[MACE-MPA-0 (machine-learned potential)] TaTiSiGe (No. 47), -1% (010) biaxial strain: total energy per atom referenced to zero strain = 3.870 meV atom⁻¹, average in-plane stress (σxx + σyy)/2 (tensile > 0) = -3.979 GPa
[PBEsol] Sr2RuSnO6 (C2/m), +3% uniaxial strain along [001]: theoretical E_gap = 0.0 eV
[PBEsol] Sc2MgS4 thiospinel, -1.5% (001) biaxial strain: total energy per atom referenced to zero strain = 2.251 meV atom⁻¹, average in-plane stress (σxx + σyy)/2 (tensile > 0) = -1.103 GPa
[PBE+D3(BJ)] AlInO3 (No. 160): Voigt–Reuss–Hill shear modulus = 87.72 GPa, VRH-averaged elastic modulus E = 228.1 GPa, ν (Hill average) = 0.300
[PBEsol] W2CrCN2 (No. 38): d_max from C to its first coordination shell = 2.161 angstrom
[r²SCAN] ordered Zr0.5Ti0.5MoSi4 (No. 6): density = 5.181 g/cc, average nearest-neighbor distance = 2.495 angstrom, cell parameter a = 7.090 angstrom, b-axis lattice constant = 3.536 angstrom, c-axis lattice parameter = 7.308 angstrom, interaxial angle β in the conventional cell = 103.6 deg
[r²SCAN] GeBiSbSe4 (No. 119): cell volume per atom = 27 Å^3/atom
[PET-OMat-S (machine-learned potential)] Mn2Sc2N3Cl3 (No. 187): lowest zone-centre optic mode frequency (negative when imaginary) = -32.01 cm⁻¹
[r²SCAN] Mg7ZnSe8 (Cmmm): Voigt–Reuss–Hill shear modulus = 44.63 GPa, VRH-averaged elastic modulus E = 109.8 GPa, ν (Hill average) = 0.230, polycrystalline longitudinal sound velocity = 5.356 km/s, aggregate shear-wave velocity VS = 3.172 km/s
[SCAN] Sb (Fm-3m): cell volume per atom = 27 Å^3/atom; vs experiment: volume = 24.49 Å³/atom (diffraction)
[PBE] ordered PbZr0.5Hf0.5O3 (No. 123), in the Pb2ZrTiO6 lattice: theoretical minimum direct band gap = 2.383 eV
[vdW-DF-cx] VSnTe4 (P2/m) (remark: not the ground state; doubtful: it includes the strain energy of another functional's geometry): formation energy = -0.2 eV per atom
[PBEsol] C54 TiSi2 (No. 70), +2.4% (001) biaxial strain: cell parameter a = 4.876 angstrom, b-axis lattice constant = 8.379 angstrom, c-axis lattice parameter = 8.450 angstrom, density = 4.003 g/cc, average nearest-neighbor distance = 2.532 angstrom, min. Ti–1NN distance = 2.542 angstrom; vs experiment: TiSi2 (Fddd): a = 4.8, b = 8.268, c = 8.552 Å (diffraction, on the paper's own axes); unstrained TiSi2 (C54, Fddd): density = 4.04 g/cm³
[SevenNet-0 (machine-learned potential)] B1 CdO: cell volume per atom = 14 Å^3/atom; vs experiment: volume = 12.94 Å³/atom (diffraction)
[PET-OMAD-S (machine-learned potential)] AlGa2As2Sb (No. 44), -1.5% uniaxial strain parallel to [100]: total energy per atom referenced to zero strain = 1.535 meV atom⁻¹, uniaxial stress (tension positive) = -1.358 GPa
[PBE] Hf3Si3N8 (No. 146), +2.25% uniaxial strain parallel to [0001] (remark: doubtful): total energy per atom referenced to zero strain = 5.837 meV atom⁻¹